| compound | space group | case | method | remark | result | measured |
|---|---|---|---|---|---|---|
| tungsten molybdenum vanadium telluride W2MoVTe8 | P3m1, No. 156 | - | LDA | doubtful: the smearing may have much effect on the result | max. atomic spin moment ms 0.515 Bohr magnetons | - |
| Zn4S2SeTe | R3m | - | PBEsol | - | E_form -0.39 eV/atom | - |
| Sc2ZnAl | P4/mmm | - | HSE12 | without LO-TO splitting | highest Γ-point phonon frequency 281 cm^-1 | - |
| tin silicide SnSi7 | P-4m2, No. 115 | on the lattice of GeSi7 | PBEsol | - | lowest optical phonon frequency at Γ (imaginary shown as negative) 60.82 cm^-1 | - |
| Ga3AgPtPd3La2 | Cm, No. 8 | -3% biaxial strain in the (001) plane, other dimensions held | HSE06 | - | density of electronic states g(E) within roughly 0.4 eV on either side of the Fermi level 0.381 states/eV per atom | - |
| Hf3Y4Si3O18 | Cm, No. 8 | - | vdW-DF3-opt1 | - | orientationally averaged effective hole mass (harmonic average) 1.683 m₀ | - |
| GaBP2 | P-4m2, No. 115 | on the lattice of GaBAs2 | r2SCAN | - | ⟨dNN⟩ 2.216 Å; mean distance d_avg of the 4 nearest atoms from the P site 2.275 Å | - |
| Al3B3P4As2 | P3m1, No. 156 | - | PET-OMAD-S (machine-learned potential) | - | average volume per atom 16.5 Å^3/atom | - |
| manganese zinc boride MnZnB | Cmmm, No. 65 | - | r2SCAN | doubtful | cell length b 16.63 Å | - |
| tellurite (tellurium dioxide) | - | +1.6% uniaxial strain along [001] | r2SCAN+D3(BJ) | - | average volume per atom 15.3 Å^3/atom | unstrained TeO2 (Pbca): volume 15.36 Å³/atom (diffraction) |
| Zn2Cu4SiGeS8 | C2, No. 5 | +3% uniaxial strain along [010], other dimensions held | HSE06 | - | calculated min. direct gap 2.235 eV | - |
| cesium silver carbide CsAgC2 | P42/mmc, No. 131 | - | r2SCAN | - | average volume per atom 30.2 Å^3/atom | - |